HSE06 gives Mg4SnC2Sb (space group P-6m2, hexagonal) a computed bandgap energy of 0.0 eV.

r2SCAN gives YMn2Sn2 (space group Fmmm) a magnetization M of 1.6 μB per atom.

PET-OMat-S+D3(BJ) (machine-learned potential) predicts that Ba2HfPdO6 (space group Fm-3m, cubic) has a V/N of 14 Å^3/atom.

In experiments on TaMoN (P4/nmm), the volume is 12.34 Å³/atom (diffraction). PBEsol predicts that TaMoN (space group P4/nmm, tetragonal) has a V/N of 12 Å^3/atom.

PBEsol predicts that WNbMo4 (space group P-3m1, trigonal) has a lowest zone-centre optic mode frequency (negative when imaginary) of 166.3 1/cm.

HSE06 gives Ti4GaSn (space group C2/m) a density of electronic states g(E) within roughly 0.2 eV on either side of the Fermi level of 0.400 states/eV per atom.

HSE06 predicts that Sr2AuAs (space group Fm-3m, cubic) has a computed bandgap energy of 0.8 eV.

r2SCAN predicts that Li2Zn2PSb (space group R3m) has a K_0 of 56 GPa.

r²SCANh gives Na2POF5 (space group Imm2) a computed lowest direct bandgap of 6.440 eV.

HSE06 predicts that Sc2O3 (scandium sesquioxide) (space group P63/mmc, hexagonal) has a lowest zone-centre optic mode frequency (negative when imaginary) of 105.2 1/cm.

r²SCAN+rVV10 predicts that Pb3CdSSe3 (space group Imm2, orthorhombic) (remark: without LO-TO splitting) has a highest-frequency Γ mode without LO–TO splitting of 219 1/cm.

r²SCAN+D3(BJ)-ATM gives CsRbOsO4 (space group I-4, tetragonal) a direction-averaged optical dielectric constant of 2.377 and a mean long-wavelength refractive index of 1.542.